{"compound": "LaMgSb", "space_group": "I4/mmm, No. 139", "method": "r2SCAN meta-GGA", "density [g cm⁻³]": 5.59, "formation energy with respect to competing phases [meV per atom]": 69, "cohesive energy [eV per atom]": 3.68, "total density of states (TDOS) at E_F [per eV per atom]": 0.38}
{"compound": "Li2ZrI6", "space_group": "R-3", "system": "(0001) surface", "method": "HSE06, with the vacuum from r2SCAN+rVV10", "E_vac − E_VBM (HSE06) [eV]": 6.81, "electron affinity (EA) from the HSE06 hybrid functional [eV]": 4.24}
{"compound": "ScIrBi", "space_group": "I4mm", "method": "r2SCAN+rVV10", "enthalpy of formation [eV per atom]": -0.60}
{"compound": "Y3Si5 on silicon with a substrate doping of 3 × 10²⁰ cm⁻³", "method": "PBEsol interface lineup with HSE06 bulk band edges including spin-orbit coupling", "electron Schottky barrier [eV]": 0.364}
{"compound": "tetragonal Pt2Si", "system": "(112) slab", "method": "r2SCAN+rVV10", "surface energy σ [J/m2]": 1.83}
{"compound": "Nd2Ru2SnC", "space_group": "Immm, No. 71", "method": "r2SCAN meta-GGA", "remark": "4f moments left out", "magnetic moment [μ_B/atom]": 0.00}
{"compound": "RaPdZn", "space_group": "P6_3/mmc, No. 194", "system": "(10-12) slab", "method": "r2SCAN meta-GGA", "surface energy σ [J/m2]": 0.52}
{"compound": "B82 Ni2In", "system": "compare: mixture", "observed": "volume = 12.97 Å³/atom (diffraction)", "method": "DFT-LDA", "DFT-LDA atomic volume [A^3/atom]": 12.98, "E_form calculated within the LDA [eV per atom]": -0.063}
{"compound": "CsLaRu4As4", "space_group": "P4/mmm, No. 123", "method": "DFT (PBE)", "cell volume per atom [A^3/atom]": 22.3}
{"compound": "HP-Bi2O3", "space_group": "P31c", "method": "r2SCAN meta-GGA", "magnetic moment [μ_B/atom]": 0.00}
{"compound": "Si: silicon with 1 O and 3 H added, in charge state −1, structure 370b0a", "method": "Our DFT code (PBEsol)", "net change in energy since the start [eV]": -0.23}
{"compound": "10% ZnTe-alloyed MgTe (dopant: N at 10^19.4/cm³, T_growth: 300 °C, anion share: 0.7, hydrogen pressure during growth: 10^0 bar)", "method": "VASP (PBEsol with hybrid band edges)", "log₁₀(p/cm⁻³)": 11.52, "log10 of the compensating charge concentration in cm⁻³": 12.74, "chemical-potential supersaturation [eV]": 0.569}